Simulation summary

At the HSE06 level, ordered ScTe0.5Se0.5 in P4/mmm, tetragonal shows a calculated E_gap of 0.0 eV.
According to HSE12s, a (001)-oriented film of CaCo4Sn6 (around 9 Å in thickness, indices relative to the ordered structure's axes, outermost Sn exchanged for Si) has a calculated E_gap of 0.0 eV.
At the GLLB-SC level, ZrH2S2 in C2/m, monoclinic shows a calculated E_gap of 2.4 eV.
At the r2SCAN level, Sc3AlSe4Te2 in C2 shows a calculated E_gap of 1.0 eV.
According to PBEsol, the (111) Mg2Rh6C surface in Fm-3m, cubic (4.5-Å-thick slab) has a calculated E_gap of 0.0 eV.
According to HSE03, SrMn2Si2 in Fmmm, orthorhombic has a calculated E_gap of 0.0 eV.
At the r²SCAN+D3(BJ) level, a 2D slab of ordered PtS0.75Se1.25 in Pm, monoclinic (layer count 2) shows a calculated E_gap of 0.8 eV.
According to HSE06, the (010) SrSb2 surface in P2_1/m, monoclinic (8.7-Å-thick slab) has a calculated E_gap of 0.0 eV.
At the MGGAC level, the (100) surface of LaNi2SbN in Cmcm (3.8 Å film) shows a calculated E_gap of 0.0 eV.
According to HSE06, the (110) TaIr surface in P4/mmm, tetragonal (8.1-Å-thick slab) has a calculated E_gap of 0.0 eV.
At the HSE06 level, Ga4NAs2Sb in I-42m, tetragonal shows a calculated E_gap of 1.0 eV.
According to r²SCAN+SOC, ordered Mg1.5Zn1.5La in R3m, rhombohedral has a calculated E_gap of 0.0 eV.
At the HSE12s level, the (110) surface of YMoN3 in Pmc21 (12.1 Å film) shows a calculated E_gap of 2.3 eV.
According to HSE06, the (11-20) MoRu7 surface in P-6m2, hexagonal (5.4-Å-thick slab) has a calculated E_gap of 0.0 eV.
Measurements on bulk NiSi (Pnma) find a band gap of 0 eV (a metal, no gap). According to HSEsol, the (001) MnP-type NiSi surface in Pnma, orthorhombic (5.5-Å-thick slab) has a calculated E_gap of 0.0 eV.
According to HSE06, TaNi4Al5 in P4/mmm has a calculated E_gap of 0.0 eV.
According to HSE06, a (100)-oriented film of Mg2Zn2Al (roughly 13 angstroms thick, using the ordered phase's crystallographic axes) has a calculated E_gap of 0.0 eV.
According to r2SCAN, ZrSn3O8 in I-42m has a calculated E_gap of 2.6 eV.
At the HSE06 level, a (001)-oriented film of LaRhAl2 (around 11 Å in thickness, indices relative to the ordered structure's axes, outermost Al exchanged for Sn) shows a calculated E_gap of 0.0 eV.
According to PBEsol, the (11-20) KBr3 surface in R-3m, rhombohedral (10.6-Å-thick slab) has a calculated E_gap of 2.0 eV.
According to HSE06, the (010) Ca3YZr2N6 surface in C2/m, monoclinic (15.1-Å-thick slab) has a calculated E_gap of 0.0 eV.
According to HSE06, the (10-10) surface of Mg3Pd2Ag3 in P-62m (6.3 Å film) has a calculated E_gap of 0.0 eV.
At the PBEsol+DMFT level, the (010) surface of TlMnCl3 in Pnma (5.6 Å film) shows a calculated E_gap of 4.5 eV.
At the HISS level, the (001) Sc3Hf2N4 surface in C2/m, monoclinic (13.4-Å-thick slab) shows a calculated E_gap of 0.0 eV.